Compound & Space group & Case & Theory & Remark & Result & expt. \\
\hline
TiPdAl & P6$_{3}$/mmc & neutral $\mathrm{V_{Al}}$, cell size N$_{atoms}$ = 36 & r2SCAN meta-GGA & - & density of states N(E) averaged over approximately E$_{F}$ ± 0.4 eV 0.638 states/eV per atom & - \\
MoNiB2 & Pnma & - & r2SCAN+rVV10 & - & density of states N(E) averaged over approximately E$_{F}$ ± 0.4 eV 0.268 states/eV per atom & - \\
SrCa2YSe4 & P2/m & neutral Sr interstitial, 32-atom cell & DFT (PBEsol) & - & density of states N(E) averaged over approximately E$_{F}$ ± 0.4 eV 0.322 states/eV per atom & - \\
YPd$_{6}$Sb$_{4}$ & P$\bar{6}$m2 & - & r2SCAN+D3(BJ) & - & density of states N(E) averaged over approximately E$_{F}$ ± 0.4 eV 0.423 states/eV per atom & - \\
BaCaMgAu$_{2}$ & I$\bar{4}$m2 & neutral $\mathrm{V_{Au}}$, cell size N$_{atoms}$ = 25 & HSE06 hybrid DFT & - & density of states N(E) averaged over approximately E$_{F}$ ± 0.4 eV 0.537 states/eV per atom & - \\
Hf$_{3}$Rh$_{3}$Ni$_{2}$B & P$\bar{6}$2m & - & r2SCAN+rVV10 & - & density of states N(E) averaged over approximately E$_{F}$ ± 0.4 eV 0.406 states/eV per atom & - \\
Sr3AuSn3 & P-1 & neutral He interstitial, 28-atom cell & HSE06 hybrid DFT & - & density of states N(E) averaged over approximately E$_{F}$ ± 0.4 eV 0.238 states/eV per atom & - \\
Pt$_{5}$AlSi & P4/mmm & - & DFT-LDA & - & density of states N(E) averaged over approximately E$_{F}$ ± 0.4 eV 0.453 states/eV per atom & - \\
NbV$_{3}$O$_{8}$ & Pm & neutral $\mathrm{Vac_{O}}$ (site 8 of 8), cell size N$_{atoms}$ = 24 & r2SCAN meta-GGA & - & density of states N(E) averaged over approximately E$_{F}$ ± 0.4 eV 0.207 states/eV per atom; spin polarization near E$_{F}$ 91.53 %; total spin moment per cell 8 μB; largest single-site spin moment (m$_{max}$) 1.534 μB & - \\
Sr$_{2}$Pt$_{4}$Ga$_{3}$As & C222 & neutral $\mathrm{V_{Ga}}$ (4-fold site), cell size N$_{atoms}$ = 30 & r2SCAN+SOC & - & density of states N(E) averaged over approximately E$_{F}$ ± 0.4 eV 0.369 states/eV per atom & - \\
FePd$_{9}$Sn$_{2}$ & P4/mmm & - & mBEEF & - & density of states N(E) averaged over approximately E$_{F}$ ± 0.4 eV 0.554 states/eV per atom; spin polarization near E$_{F}$ -20.15 %; largest single-site spin moment (m$_{max}$) 3.598 μB & - \\
Ca$_{4}$In$_{3}$ & R$\bar{3}$ & - & HISS & - & density of states N(E) averaged over approximately E$_{F}$ ± 0.4 eV 0.379 states/eV per atom & - \\
AgNi$_{5}$Se$_{8}$ & I$\bar{4}$m2 & neutral $\mathrm{Ag_{Ni}}$ (6-fold site), cell size N$_{atoms}$ = 28 & r2SCAN meta-GGA & - & density of states N(E) averaged over approximately E$_{F}$ ± 0.4 eV 0.640 states/eV per atom & - \\
AgAl4 & I4/mmm & - & DFT (PBEsol) & doubtful & density of states N(E) averaged over approximately E$_{F}$ ± 0.4 eV 0.341 states/eV per atom & - \\
Zr$_{2}$SnPtSe$_{8}$ & P3m1 & neutral $\mathrm{V_{Se}}$ (site 8 of 8), cell size N$_{atoms}$ = 36 & rVV10 & - & density of states N(E) averaged over approximately E$_{F}$ ± 0.4 eV 0.280 states/eV per atom & - \\
B2 MgTb & - & - & PBEsol+SOC & - & density of states N(E) averaged over approximately E$_{F}$ ± 0.4 eV 3.559 states/eV per atom; largest single-site spin moment (m$_{max}$) 5.718 μB; maximum absolute local orbital moment 1.800 μB & ordered moment 7.34 μB (for Tb, 4.2 K, neutron diffraction) \\